Calculated properties

AlB3N4 (Pmm2, orthorhombic) by rev-vdW-DF2 → maximum distance from B to its first-shell neighbors 1.501 Å
CoNi2Cu (I-4m2, tetragonal) by PBEsol → average volume per atom 10.6 Å³/atom
Sn2PbTe3 (P-3m1, trigonal) by PBE → mass per unit volume 6.831 g/cm³, average nearest-neighbour interatomic distance 3.212 Å, length of lattice vector a 4.558 Å, cell parameter along the c axis 11.18 Å, average of the 6 shortest interatomic distances from the Pb site 3.270 Å
PbMgS2 (Cm, monoclinic) by vdW-DF-cx (remark: doubtful) → formation energy from the elements -1.03 eV atom⁻¹
SnSe, sheet by PBEsol → calculated energy band gap 0.72 eV
K4ZnAs2 (R-3m, rhombohedral) by revPBE → C33 41.15 GPa, C44 4.58 GPa, Poisson's ratio from the Hill-averaged bulk and shear moduli 0.304, longitudinal acoustic velocity (polycrystalline average) 3.491 km s⁻¹, aggregate shear-wave velocity VS 1.853 km s⁻¹, θD from elastic constants 182.9 K
CdIn2Se4 (P-42m), +0.5% biaxial strain in the (001) plane by mBJ → effective mass of electrons 0.21 m_0; vs experimental value: unstrained CdIn2Se4 (α, P-42m): electron mass 0.15 m_e (300 K, thermoelectric power)
HInO2 (Pmn21, orthorhombic) by GW (G0W0@PBEsol) → calculated smallest direct gap 3.393 eV; vs experimental value: optical gap 3.7 eV (at an unstated temperature, by diffuse reflectance, on a powder)
Pb8SSe4Te3 (Pm, monoclinic) by rev-vdW-DF2 → formation energy from the elements -0.49 eV atom⁻¹
Ge3Si3N8 (P-6, hexagonal), under biaxial strain of -1.5% in the (0001) plane by PBEsol → average volume per atom 11.1 Å³/atom
3C-SiC (F-43m) by non-SCC DFTB (tight binding) → average volume per atom 10.5 Å³/atom; vs experimental value: volume 10.35 Å³/atom (diffraction)
hcp Zn (P63/mmc) by PBEsol → electronic DOS in a window of about ±0.2 eV centered on the Fermi energy 0.205 states/eV per atom, ⟨vF⟩ 13.54 10⁵ m/s, melting point 669.2 K; vs experimental value: melting point 693 K (hexagonal)
CuSbPCl (P3m1), -1.5% biaxial strain in the (0001) plane by PBE+D3(BJ) → calculated energy band gap 0.38 eV
GeSi2 (I-4m2, tetragonal) by r2SCAN → bulk elastic modulus 88 GPa
SbAsSeTe2, sheet by PBEsol → calculated smallest direct gap 0.876 eV
SnSi2Ge3 (Cm, monoclinic), Cm-ordered by PBE+SOC (remark: doubtful: it includes the strain energy of another functional's geometry) → relative energy E_rel (reference: Imm2 ordering) 15.37 meV atom⁻¹
NaCuAs (P63/mmc, hexagonal) by PBEsol → electronic DOS in a window of about ±0.2 eV centered on the Fermi energy 0.637 states/eV per atom
ZrTi2Si2Ge (Cmmm, orthorhombic) by rSCAN → electronic DOS in a window of about ±0.2 eV centered on the Fermi energy 0.501 states/eV per atom
Sr2HfTiO6 (I4/m, tetragonal) by PBEsol → length of lattice vector a 5.600 Å, cell parameter along the c axis 8.051 Å, mass per unit volume 6.545 g/cm³, average nearest-neighbour interatomic distance 2.096 Å, minimum first-shell coordination distance d_min of Sr 2.589 Å, maximum distance from Sr to its first-shell neighbors 3.081 Å
Ba2Zr2N3F3 (P4mm, tetragonal), under biaxial strain of -1% in the (001) plane by PBE → average volume per atom 17.4 Å³/atom
Hf2WVO8 (Cmmm) by LDA → mass per unit volume 8.764 g/cm³, average nearest-neighbour interatomic distance 1.967 Å, length of lattice vector a 6.619 Å, b 6.702 Å, cell parameter along the c axis 6.148 Å, average of the 6 shortest interatomic distances from the V site 2.026 Å
ZrGeO4 (Cmmm) by PBE (remark: without LO-TO splitting) → highest phonon wavenumber at q = 0 (without LO–TO splitting) 756 1/cm; vs experimental value: ZrGeO4 (I41/a): highest zone-centre phonon 802 cm⁻¹ (powder, Raman spectroscopy)
GeSe2, sheet by PET-OMat-S+D3(BJ) (machine-learned potential) → formation energy from the elements -0.07 eV atom⁻¹
NaCl-type MgTe, relaxed from P3221 by PET-MAD-S 1.6+D3(BJ) (machine-learned potential) → G_VRH 32.62 GPa, isotropic Young's modulus in the Voigt–Reuss–Hill (VRH) scheme 79.55 GPa, C11 95.88 GPa, C12 22.91 GPa, C44 30.27 GPa, relative energy (rocksalt phase = 0) 0.00 meV atom⁻¹